Simulation summary

crystal  symmetry  theory  remark  ΔH_f [eV/atom]  measured
Li2ZnBr4 (lithium zinc bromide)  P-42m  r²SCAN+D3(BJ)  -  -1.59  -
MoVSe2Te2  P3m1  SCAN+rVV10  -  -0.52  -
Au2SnS3  Cc  PBEsol+D3(BJ)  doubtful: it includes the strain energy of another functional's geometry  -0.13  -
NbTiMoS6  P3m1  HSE06+D3(BJ)  -  -1.24  -
Pb2Mn2S3Te  Pm  HSE06  -  -0.73  -
SrY2Ag2Au  I4mm  MACE-MPA-0 (machine-learned potential)  -  -0.49  -
SrNi2Al3  P6/mmm  PBEsol  -  -0.40  -
HfTaW2Mo4  P4/mmm  optPBE-vdW  doubtful: it includes the strain energy of another functional's geometry  -0.10  -
Ga3BN3P  P3m1  r2SCAN  -  -0.58  -
Fe2Pt3Co  C2/m  HSE06  -  -0.58  -
LaHfPd2Ga2  P-3m1  r2SCAN  -  -0.82  -
ScPS2Se2  C2  HSE06  doubtful: it includes the strain energy of another functional's geometry  -0.88  -
MgZnTe2  I-42d  LDA  -  -0.61  -
CuH4WNS4  I-4  HSE06+D3(BJ)  -  -0.50  -
Mg2CaI6  C2/m  LDA  -  -1.61  -
Ti2N (dititanium nitride)  Cmcm  OFR2  doubtful: it includes the strain energy of another functional's geometry  -1.46  Ti2N (P42/mnm): formation enthalpy -397.4 kJ/mol (handbook value quoted as experimental)